DFT results

Hf3ZrO8 [Pmm2] (under biaxial strain of +2.25% in the (100) plane) was studied in WC, where its hole mass (harmonic mean over directions) equals 1.196 m_e.
Zn6GaAl3O12 [Cm] (+1% uniaxial deformation along [001]) was studied in PBE, where its hole mass (harmonic mean over directions) equals 1.159 m_e, its energy relative to the unstrained cell equals 0.408 meV/atom and its uniaxial stress, positive in tension equals 1.209 GPa.
Within PBE, wolframite NiWO4 (under biaxial strain of -0.75% in the (001) plane) is found to have a mean electron mass of 0.88 m_e.
Ni2CuSn [F-43m] (1.5 GPa) was studied in LDA, where its density of states within about 0.2 eV of the Fermi level equals 0.525 states/eV per atom and its mean Fermi velocity equals 6.424 10⁵ m/s.
InAl3O6 [Cm] was studied in PBE (remark: doubtful: it includes the strain energy of another functional's geometry), where its energy of formation equals -2.5 eV/atom.
Ni2AgSn [Fm-3m] was studied in MACE-MPA-0 (machine-learned potential), where its volume equals 15 Å³/atom.
Within PET-MAD-S 1.6 (machine-learned potential), WMo5N6 [C2/m] is found to have a shear modulus (Hill average) of 164.0 GPa, a Young's modulus (Hill average) of 415.8 GPa, a Poisson's ratio (Hill average) of 0.267, a longitudinal speed of sound in a polycrystal of 7.061 km/s, a transverse speed of sound in a polycrystal of 3.979 km/s and an elastic Debye temperature of 612.0 K.
Within PBEsol, HgZn4S3Se2 [Cm] (remark: doubtful: the gap is so narrow that the bands may be inverted) is found to have a mean electron mass of 0.07 m_e.
Li2MnN2 [P-3m1] was studied in optB86b-vdW+U, where its largest spin moment on one atom equals 3.291 μB.
Within LDA, CaCdAsCl [Pmm2] (1 GPa) is found to have a volume of 23 Å³/atom.
Within PBE+D3(BJ), Bi2O2Te [R-3m] is found to have a theoretical band gap of 0.0 eV.
Within rSCAN, CoCuSnBi [P3m1] (on the lattice of AuCuSnBi) (remark: doubtful) is found to have a mean Fermi velocity of 5.039 10⁵ m/s.
Within PBEsol, HfSn2O6 [P-3m1] is found to have an energy of formation of -2.2 eV/atom.
BaMg2Bi2 [P-3m1] was studied in LDA, where its volume equals 33 Å³/atom. In the lab, it shows a volume of 33.63 Å³/atom (diffraction).
In2GaAlO6 [P-6m2] was studied in PBEsol+D3(BJ)-ATM, where its mean electron mass equals 0.24 m_e.
Within MACE-MPA-0+D3(BJ) (machine-learned potential), GaAlP2 [Cm] (Cm ordered phase, 50% dissimilar pairs) is found to have a volume of 20 Å³/atom.
Within rev-vdW-DF2, Zr2Ge2PCl [P4mm] (remark: doubtful) is found to have a density of states within about 0.2 eV of the Fermi level of 0.198 states/eV per atom.
Ge5STe4 [I4/mmm] (at 4 GPa) was studied in PBE, where its volume equals 24 Å³/atom.
In2Ga2PSb3 [Amm2] (+2.4% biaxial strain in the (001) plane) was studied in r²SCAN+D3(BJ), where its energy relative to the unstrained cell equals 7.887 meV/atom and its mean in-plane stress, positive in tension equals 1.756 GPa.
Within mBJ, AlP [P63mc] (on the lattice of AlAs) is found to have a theoretical smallest direct gap of 2.901 eV. Measurements on unstrained AlP (cubic, F-43m) find a smallest direct gap of 3.6 eV (4.2 K, at Γ point).
CsHfBr3 [P63/mmc] was studied in SevenNet-l3i5 (machine-learned potential), where its elastic constant C44 equals 5.50 GPa, its Poisson's ratio (Hill average) equals 0.255, its longitudinal speed of sound in a polycrystal equals 1.768 km/s, its transverse speed of sound in a polycrystal equals 1.014 km/s and its elastic Debye temperature equals 101.8 K.
Within LDA, rock-salt GaN [Fm-3m] (-4.5% biaxial strain in the (001) plane) is found to have a lowest optical phonon at the zone centre (negative if imaginary) of -248.7 cm⁻¹.
GaAl4P5 [Imm2] was studied in MACE-MPA-0+D3(BJ) (machine-learned potential), where its bulk modulus equals 98 GPa.
Within LDA, TiReSe4 [P-6m2] is found to have a density of states within about 0.2 eV of the Fermi level of 0.751 states/eV per atom and a largest spin moment on one atom of 0.003 μB.